DFT results

r²SCAN+U, with Eu²⁺ and U = 5 eV gives LiEuF3 (R-3c) a bottom of the unoccupied 4f states (r2SCAN+U) of 14.8 eV and a highest filled 4f level in r2SCAN+U of 3.9 eV.
r2SCAN meta-GGA predicts that Sr2Co2O5 (P21) has a largest atomic magnetic moment of 2.65 μB and a μ_0M_s of 0.00 T. Experimentally, SrCoO2.5 (Ima2) has an ordered moment of 3.12 μB (for Co, give or take 0.13, the larger of two, on the octahedral site, at 10 K, by neutron diffraction, on a powder).
r2SCAN meta-GGA gives KCr2H6 (I41/amd) a volume per atom of 10.5 Å³ per atom.
r²SCAN+U gives Mn3Fe2O8 (C2/m) a heat of formation of -1.82 eV atom⁻¹.
HSE06 hybrid DFT predicts that Mg2AlSi2N5 (P21) has a computed minimum direct energy gap of 5.67 eV.
DFT (PBE) gives TlSrF4 (P4/mmm) a computed band-gap energy of 0.00 eV.
r2SCAN meta-GGA predicts that Li3Cu3O4 (Cmmm) has a magnetic moment of 0.00 Bohr magnetons per atom.
scattering in proportion to the density of states in r²SCAN with spin-orbit coupling predicts that Sr2Sn (Fm-3m) (temperature: 300, doping: 20) has a S (n-type, 10²⁰ cm⁻³, 300 K, τ ∝ 1/DOS) of -96 uV/K and a p-type Seebeck coefficient S (10²⁰ cm⁻³, 300 K, DOS-proportional scattering) of 123 uV/K.
r²SCAN+rVV10 predicts that Ba2CdO2S (R3m) has a calculated density of 5.47 g/cm³, an energy relative to competing phases of 48 meV per atom and an E_coh per atom of 4.61 eV atom⁻¹.
DFT (PBE) predicts that NaPS3 (P21/m) has a volume per atom of 25.4 Å³ per atom.
DFT (PBE) predicts that CsKIBr (Pmmn) has a heat of formation of -1.62 eV atom⁻¹.
r2SCAN meta-GGA predicts that VWCl5 (Cm) has a magnetization μ_0M (r2SCAN) of 0.00 T.
r2SCAN meta-GGA gives ScFeGa4Al (P4/mmm) a largest atomic magnetic moment of 2.09 μB, a μ_0M_s of 0.00 T, an abs((N_↑ − N_↓)/(N_↑ + N_↓)) at EF of 0.0 % and a min(E_non-FM) − EFM of -192 meV per magnetic atom.
r2SCAN meta-GGA predicts that Na2AgI4 (C2/m) has a calculated density of 4.58 g/cm³, an energy relative to competing phases of 34 meV per atom and an E_coh per atom of 2.34 eV atom⁻¹.
r2SCAN meta-GGA gives Sr3BiN (Pm-3m) an elastic shear modulus of 40 GPa and an elastic modulus of 94 GPa.
r2SCAN meta-GGA predicts that Rb2SiBrF5 (I4mm) has an electronic contribution to the dielectric constant from r2SCAN of 2.19.
r²SCAN+D4 gives SiI2F2 (P21/m) a volume per atom of 33.8 Å³ per atom.
r2SCAN meta-GGA gives Li3Cu2O4 (C2/m) a heat of formation of -1.43 eV atom⁻¹.
r²SCAN+U gives CrVF6 (R-3) a ferromagnetic stabilization energy at fixed geometry of 2.7 meV per magnetic atom, a change in the magnetic energy difference (antiparallel minus parallel) per 1% volume increase of -0.31 meV per magnetic atom, a volume change on going from antiparallel to parallel spin order of -0.30 %, a ratio of magnetic moment magnitudes, parallel to antiparallel spin order of 1.01, an absolute change in the FM–AFM energy difference for a 1% volume increase of 0.31 meV per magnetic atom and a magnitude of the volume change needed to make the two magnetic orders degenerate of 6.8 %.
r2SCAN meta-GGA gives TaMoO4 (P-1) a computed band-gap energy of 1.36 eV.
r²SCAN+rVV10 gives CsTaO2Br2 (P-62m) an incompressibility of 30 GPa.
r2SCAN meta-GGA predicts that hexagonal LaPO4 has a calculated density of 3.97 g/cm³, an energy relative to competing phases of 36 meV per atom and an E_coh per atom of 6.38 eV atom⁻¹. Experimentally, LaPO4 (monazite, P21/c) has a density of 5.08 g/cm³ (calculated from cell).
r2SCAN meta-GGA gives skutterudite Co2Ge3Te3 (R-3) a calculated density of 7.20 g/cm³, an energy relative to competing phases of -39 meV per atom and an E_coh per atom of 3.63 eV atom⁻¹.
r2SCAN meta-GGA predicts that TiCo5Si2 (P4/mmm) has a largest atomic magnetic moment of 1.90 μB, a μ_0M_s of 0.83 T, an abs((N_↑ − N_↓)/(N_↑ + N_↓)) at EF of 13 % and a min(E_non-FM) − EFM of 7 meV per magnetic atom.